Calculated properties

Crystal; Symmetry; Case; Method; Remark; Result; experiment
Au2CuSbSe4; I-42m; -; HSE; -; density of states within about 0.4 eV of the Fermi level 0.116 states/eV per atom; -
La6AsPSe4; C2/m, No. 12; -; WC; -; density of states within about 0.4 eV of the Fermi level 0.507 states/eV per atom; -
YZrSn2; Pm, No. 6; -; r2SCAN+SOC; -; density of states within about 0.4 eV of the Fermi level 0.422 states/eV per atom; -
MnGa4; Im-3m, No. 229; under an applied pressure of 4 GPa; HSE; -; "density of states within about 0.4 eV of the Fermi level 0.205 states/eV per atom; highest zone-centre vibration of the computed cell 354.7 cm⁻¹; largest spin moment on one atom 2.732 μB"; MnGa4 (cubic PtHg4 type, Im-3m) at ambient pressure: ordered moment 0.8 μB (for Mn, 1.5 K, neutron powder diffraction)
Ti3V3C4Si2; P3m1; -; rSCAN; -; density of states within about 0.4 eV of the Fermi level 0.393 states/eV per atom; -
TaNb2AlB8; P6/mmm, No. 191; -; HISS+SOC; -; density of states within about 0.4 eV of the Fermi level 0.205 states/eV per atom; -
Ti2PS2; C2/m, No. 12; -; HISS; -; density of states within about 0.4 eV of the Fermi level 0.302 states/eV per atom; -
Sr2Rh3Mg; R-3m, No. 166; -; HSE; doubtful: the average over energy may be far from the value at the Fermi level itself, and can even change the other way; density of states within about 0.4 eV of the Fermi level 0.391 states/eV per atom; -
Ta2CrMn3; R-3m; -; WC; -; "density of states within about 0.4 eV of the Fermi level 1.194 states/eV per atom; spin polarisation near the Fermi level 9.71 %; largest spin moment on one atom 0.968 μB"; -
TiO3; R-3m, No. 166; -; vdW-DF; doubtful: a missing or small moment may come from starting with too little spin, or none; "density of states within about 0.4 eV of the Fermi level 1.013 states/eV per atom; largest spin moment on one atom 0.000 μB"; -
Hf4S5Te3; Pm; -; SCAN; -; density of states within about 0.4 eV of the Fermi level 0.126 states/eV per atom; -
Y2SiGe3; C222_1, No. 20; -; r²SCAN; -; "density of states within about 0.4 eV of the Fermi level 0.341 states/eV per atom; highest zone-centre vibration of the computed cell 336.4 cm⁻¹; energy of mixing from YSi2 and YGe2 in the I41/amd structure 13.62 meV/atom"; -
Nb3WO6; R3, No. 146; -; GGA-PBEsol; -; density of states within about 0.4 eV of the Fermi level 0.614 states/eV per atom; -
A15 V3Au; Pm-3n; -; WC; -; density of states within about 0.4 eV of the Fermi level 1.450 states/eV per atom; -
Ti5MoN6; P-62m, No. 189; -; PBEsol+SOC; -; "density of states within about 0.4 eV of the Fermi level 0.582 states/eV per atom; largest spin moment on one atom 0.458 μB; largest orbital moment on one atom, in size 0.008 μB"; -
SrRu2P2; I4/mmm, No. 139; -; LAK; -; density of states within about 0.4 eV of the Fermi level 0.317 states/eV per atom; -